Calculated properties

Calculations on LaKS2 (R-3m, rhombohedral) with r²SCAN yield a calculated energy band gap of 3.02 eV. Measurements on LaKS2 (R-3m) find an optical gap of 3.82 eV (at room temperature, from the photoluminescence excitation spectrum, on a lightly Eu-doped single crystal). With HSE12, we obtain for C20Cl14N4 (P-1) (at 3 GPa) a calculated energy band gap of 2.29 eV. With r²SCAN, we obtain for Ge2SnC2 (Ima2, orthorhombic) a calculated energy band gap of 0.00 eV. Calculations on SmSeF (R-3m) with GGA-PBEsol yield a mean density of states in a window of roughly ±0.2 eV centred on EF of 2.638 states/eV per atom, a degree of spin polarisation around EF of 99.80 % and a maximum atom-resolved spin moment of 5.185 μB. Calculations on PtTiHfS6 (Cm, monoclinic) with r2SCAN+rVV10 yield a harmonic mean of the directional hole effective masses of 1.042 mₑ. Calculations on C12H8O2S (C2/c, monoclinic) (external pressure of 0.5 GPa) with HSE06+D3 yield a calculated energy band gap of 3.75 eV. Calculations on ordered In0.75Al0.25Sb (P2/m, monoclinic) with GGA-PBEsol yield a mean density of states in a window of roughly ±0.4 eV centred on EF of 0.566 states/eV per atom and a ΔE relative to the C2/m ordered structure (42% unlike pairs) of 3.320 meV per atom. With MACE-MPA-0 (machine-learned potential), we obtain for Ba2C3 (Pnnm, orthorhombic) (remark: doubtful; without LO-TO splitting) a highest phonon wavenumber at q = 0 (without LO–TO splitting) of 1703 cm^-1. With SevenNet-l3i5+D3(BJ) (machine-learned potential), we obtain for AlGa2InSb4 (Ama2, orthorhombic) a polycrystalline P-wave velocity of 3.429 km/s, an aggregate shear-wave velocity VS of 1.718 km/s and a θD from the mean sound velocity of 184.6 K. Calculations on FeIn2S4 (I-4) with r²SCAN yield a formation energy per atom of -0.67 eV atom⁻¹. With MACE-MPA-0+D3(BJ) (machine-learned potential), we obtain for C8H7BrO2 (P-1, triclinic) (remark: doubtful: it relaxed to a cell whose proportions differ from the given one's by over 8%) a formation energy per atom of -0.38 eV atom⁻¹. With B3PW91, we obtain for HgNaSe (C2/m, monoclinic) (+2% uniaxial deformation along [001], cell otherwise fixed) a calculated energy band gap of 2.35 eV. With LDA, we obtain for Zr3Hf2N4 (P-3m1, trigonal) (+1.5% equibiaxial strain in (0001)) (remark: doubtful: the average over energy may be far from the value at the Fermi level itself, and can even change the other way) a mean density of states in a window of roughly ±0.2 eV centred on EF of 0.498 states/eV per atom. With r2SCAN+D3(BJ), we obtain for AsAt3 (R-3, rhombohedral) a harmonic mean of the directional hole effective masses of 0.786 mₑ, a GH of 9.24 GPa, a VRH-averaged elastic modulus E of 22.73 GPa, an elastic stiffness constant C11 of 33.24 GPa and an elastic stiffness constant C12 of 7.48 GPa. Calculations on CuCo3Au3In3 (P3m1) with PBEsol+DMFT yield a highest long-lived on-site d-electron moment in the paramagnetic (PM) phase of 0.884 μB, a max. d-shell μ_inst of 1.609 μB and a m*/m_band of 2.127. Calculations on TlK2Br3 (Immm, orthorhombic) with PET-OMat-S (machine-learned potential) (remark: without LO-TO splitting) yield a highest phonon wavenumber at q = 0 (without LO–TO splitting) of 110 cm^-1.